Experimentally, ScSb (Fm-3m) has a = 5.86 Å (rock-salt). At the PBE level, rock-salt ScSb shows a cell parameter a of 5.891 angstrom, a D_calc of 5.418 g/cm^3 and a mean nearest-neighbor separation of 2.945 angstrom. At the PBE level, Mg2ScGa3O8 [#8] ((001) plane strained biaxially by +1.5%) shows a cell parameter a of 17.31 angstrom, a b of 3.335 angstrom, a c-axis lattice parameter of 5.615 angstrom, a D_calc of 4.446 g/cm^3, a mean nearest-neighbor separation of 1.978 angstrom and a shortest Ga–neighbor distance in the first coordination shell of 1.884 angstrom. As measured, unstrained V2H (β1, tetragonal, I41/amd) has a = 6.001, c = 6.619 Å. At the r2SCAN level, V2H [I41/amd] (-2% biaxial strain in the (001) plane) shows a cell parameter a of 5.736 angstrom, a c-axis lattice parameter of 6.758 angstrom, a D_calc of 6.147 g/cm^3, a mean nearest-neighbor separation of 1.811 angstrom, a shortest V–neighbor distance in the first coordination shell of 1.811 angstrom and a longest V bond length in the first coordination shell of 1.811 angstrom. Experiment gives Cs2PtC2 (P-3m1) a = 5.63, c = 5.229 Å (diffraction). According to r2SCAN, Cs2PtC2 [P-3m1] has a cell parameter a of 5.703 angstrom, a c-axis lattice parameter of 5.213 angstrom, a D_calc of 5.485 g/cm^3 and a mean nearest-neighbor separation of 2.236 angstrom. At the PBE level, ordered CdS0.5Se0.5 [#12] ((100) plane strained biaxially by +1.5%) shows a cell parameter a of 13.07 angstrom, a b of 4.026 angstrom, a c-axis lattice parameter of 7.034 angstrom, a D_calc of 6.142 g/cm^3, a mean nearest-neighbor separation of 2.682 angstrom and a shortest Cd–neighbor distance in the first coordination shell of 2.671 angstrom. According to PBEsol, Sb2MnFeO6 [#146] has a cell parameter a of 5.524 angstrom, a c-axis lattice parameter of 13.64 angstrom, a D_calc of 6.221 g/cm^3, a mean nearest-neighbor separation of 1.957 angstrom, a shortest Mn–neighbor distance in the first coordination shell of 1.908 angstrom and a longest Mn bond length in the first coordination shell of 2.011 angstrom. According to PBEsol, NiHgF3 [#221] (antiferromagnetic order between adjacent (001) planes) has a cell parameter a of 3.993 angstrom, a D_calc of 8.251 g/cm^3 and a mean nearest-neighbor separation of 2.158 angstrom. In the lab, LaSe (Fm-3m) shows a = 6.066 Å (NaCl type). At the PBEsol level, rock-salt LaSe [Fm-3m] shows a cell parameter a of 6.019 angstrom, a D_calc of 6.636 g/cm^3 and a mean nearest-neighbor separation of 3.010 angstrom. When HfFe2 (Fd-3m) is measured, a = 7.02 Å. At the PBEsol level, HfFe2 [Fd-3m] (no spin) shows a cell parameter a of 6.781 angstrom, a D_calc of 12.36 g/cm^3 and a mean nearest-neighbor separation of 2.535 angstrom. At the PBE+U level, Er4EuZn15 [#166] shows a cell parameter a of 6.127 angstrom and a c-axis lattice parameter of 35.74 angstrom. According to rev-vdW-DF2, ordered GeS0.5Se0.5 [#31] ((010) plane strained biaxially by +2.4%) has a cell parameter a of 3.877 angstrom, a b of 10.65 angstrom, a c-axis lattice parameter of 4.458 angstrom, a D_calc of 4.623 g/cm^3, a mean nearest-neighbor separation of 2.518 angstrom and a shortest Se–neighbor distance in the first coordination shell of 2.593 angstrom. As measured, Ag3In (Pm-3m) has a = 4.144 Å (diffraction). According to PBEsol, α′-Ag3In [Pm-3m] has a cell parameter a of 4.140 angstrom, a D_calc of 10.26 g/cm^3, a mean nearest-neighbor separation of 2.927 angstrom, a shortest Ag–neighbor distance in the first coordination shell of 2.927 angstrom and a longest Ag bond length in the first coordination shell of 2.927 angstrom. According to PBE+U, Li3CoB3O7 [#2] has a cell parameter a of 3.285 angstrom, a b of 8.759 angstrom and a c-axis lattice parameter of 9.651 angstrom. Experimentally, unstrained PdSe (P42/m) has a density of 7.8 g/cm³. Experimentally, unstrained PdSe (tetragonal, P42/m) has a = 6.72, c = 6.9 Å. At the PBE level, PdSe [#84] ((001) plane strained biaxially by +1.5%) shows a cell parameter a of 6.940 angstrom, a c-axis lattice parameter of 6.906 angstrom, a D_calc of 7.404 g/cm^3, a mean nearest-neighbor separation of 2.477 angstrom, a shortest Pd–neighbor distance in the first coordination shell of 2.467 angstrom and a longest Pd bond length in the first coordination shell of 2.512 angstrom. In the lab, Sr3NBi (Pm-3m) shows a = 5.207 Å (cubic antiperovskite). At the r2SCAN level, Sr3NBi [#221] shows a cell parameter a of 5.230 angstrom, a D_calc of 5.639 g/cm^3 and a mean nearest-neighbor separation of 2.832 angstrom. According to PBEsol, CoRuGeSi [#99] has a cell parameter a of 3.119 angstrom, a c-axis lattice parameter of 5.234 angstrom, a D_calc of 8.501 g/cm^3, a mean nearest-neighbor separation of 2.369 angstrom, a shortest Co–neighbor distance in the first coordination shell of 2.334 angstrom and a longest Co bond length in the first coordination shell of 2.349 angstrom. According to PBE, Sr4In2PN [Amm2] (+1% uniaxial strain along [100]) has a cell parameter a of 5.614 angstrom, a b of 3.926 angstrom, a c-axis lattice parameter of 22.25 angstrom, a D_calc of 4.233 g/cm^3, a mean nearest-neighbor separation of 2.866 angstrom and a shortest P–neighbor distance in the first coordination shell of 2.906 angstrom. According to PBE+U, Ba5CoCr4O14 [P-3m1] has a cell parameter a of 5.776 angstrom and a c-axis lattice parameter of 12.09 angstrom. According to r2SCAN+D3(BJ), W2TiMoSe8 [#25] (pressurized to 0.5 GPa) has a cell parameter a of 3.323 angstrom, a b of 12.79 angstrom, a c-axis lattice parameter of 5.803 angstrom, a D_calc of 7.695 g/cm^3, a mean nearest-neighbor separation of 2.527 angstrom and a shortest W–neighbor distance in the first coordination shell of 2.521 angstrom. As measured, unstrained Ni3Sn2S2 (R-3m) has a = 5.461, c = 13.188 Å. As measured, unstrained Ni3Sn2S2 (rhombohedral, R-3m) has a density of 6.97 g/cm³ (calculated from X-ray cell). At the PBEsol level, shandite-type Ni3Sn2S2 [#166] ((11-20) plane strained biaxially by +2%) shows a cell parameter a of 5.479 angstrom, a c-axis lattice parameter of 13.30 angstrom, a D_calc of 7.020 g/cm^3, a mean nearest-neighbor separation of 2.317 angstrom, a shortest S–neighbor distance in the first coordination shell of 2.169 angstrom and a longest S bond length in the first coordination shell of 2.177 angstrom. At the PBEsol level, LaLuO3 [#156] ((0001) plane strained biaxially by +1.6%) shows a cell parameter a of 3.789 angstrom, a c-axis lattice parameter of 5.747 angstrom, a D_calc of 8.411 g/cm^3, a mean nearest-neighbor separation of 2.260 angstrom, a shortest O–neighbor distance in the first coordination shell of 2.098 angstrom and a longest O bond length in the first coordination shell of 3.061 angstrom. At the PBEsol level, Hf2Zr3O10 [R-3m] (+3% biaxial strain in the (0001) plane) shows a cell parameter a of 3.677 angstrom, a c-axis lattice parameter of 42.22 angstrom, a D_calc of 7.968 g/cm^3, a mean nearest-neighbor separation of 2.142 angstrom, a shortest O–neighbor distance in the first coordination shell of 2.123 angstrom and a longest O bond length in the first coordination shell of 2.230 angstrom. At the PBE level, RbNaH2O2 [Pm] (+1% biaxial strain in the (001) plane) shows a cell parameter a of 4.339 angstrom, a b of 4.171 angstrom, a c-axis lattice parameter of 6.131 angstrom, a D_calc of 2.242 g/cm^3, a mean nearest-neighbor separation of 1.507 angstrom and a shortest Rb–neighbor distance in the first coordination shell of 2.977 angstrom. At the PBEsol level, PbBi [#123] shows a cell parameter a of 3.458 angstrom, a c-axis lattice parameter of 5.089 angstrom, a D_calc of 11.36 g/cm^3, a mean nearest-neighbor separation of 3.458 angstrom and a shortest interatomic distance involving Pb of 3.458 angstrom. According to PBE+D3(BJ), Sb8Te3Se9 [Pm] (+1% uniaxial strain along [010]) has a cell parameter a of 11.37 angstrom, a b of 4.092 angstrom, a c-axis lattice parameter of 11.93 angstrom, a D_calc of 6.186 g/cm^3, a mean nearest-neighbor separation of 2.728 angstrom and a shortest Te–neighbor distance in the first coordination shell of 2.943 angstrom. According to PBE, ordered Al0.5Ga0.5Sb [#115] has a cell parameter a of 4.405 angstrom, a c-axis lattice parameter of 6.215 angstrom, a D_calc of 4.685 g/cm^3 and a mean nearest-neighbor separation of 2.695 angstrom. According to r2SCAN+D3(BJ), Pt3TeSe5 [#156] ((0001) plane strained biaxially by +0.8%) has a cell parameter a of 3.820 angstrom, a c-axis lattice parameter of 15.23 angstrom, a D_calc of 9.556 g/cm^3, a mean nearest-neighbor separation of 2.550 angstrom, a shortest Pt–neighbor distance in the first coordination shell of 2.534 angstrom and a longest Pt bond length in the first coordination shell of 2.625 angstrom. According to PBEsol, ordered MgSn0.5Ge0.5O3 [#8] has a cell parameter a of 12.80 angstrom, a b of 3.148 angstrom, a c-axis lattice parameter of 5.994 angstrom, a D_calc of 4.718 g/cm^3, a mean nearest-neighbor separation of 1.872 angstrom and a β (conventional cell) of 101.8 degrees. According to PBEsol, PdNi3 [#65] has a cell parameter a of 5.069 angstrom, a b of 7.099 angstrom, a c-axis lattice parameter of 2.572 angstrom, a D_calc of 10.14 g/cm^3 and a mean nearest-neighbor separation of 2.532 angstrom. At the PBE level, BaAl2PbO6 [R32] (at 6 GPa) shows a cell parameter a of 5.401 angstrom, a c-axis lattice parameter of 13.37 angstrom, a D_calc of 7.295 g/cm^3, a mean nearest-neighbor separation of 2.022 angstrom, a shortest Pb–neighbor distance in the first coordination shell of 2.223 angstrom and a longest Pb bond length in the first coordination shell of 2.223 angstrom. According to PBEsol, Ta3Al3C5 [#194] (pressurized to 5 GPa) has a cell parameter a of 3.222 angstrom, a c-axis lattice parameter of 26.42 angstrom, a D_calc of 9.563 g/cm^3, a mean nearest-neighbor separation of 2.068 angstrom, a shortest C–neighbor distance in the first coordination shell of 1.860 angstrom and a longest C bond length in the first coordination shell of 2.238 angstrom. At the PBE level, Pt4CuAl10 [#139] (-2.4% [110] uniaxial strain) shows a cell parameter a of 4.143 angstrom, a c-axis lattice parameter of 29.97 angstrom, a D_calc of 7.195 g/cm^3, a mean nearest-neighbor separation of 2.550 angstrom, a shortest Pt–neighbor distance in the first coordination shell of 2.561 angstrom and a longest Pt bond length in the first coordination shell of 2.569 angstrom.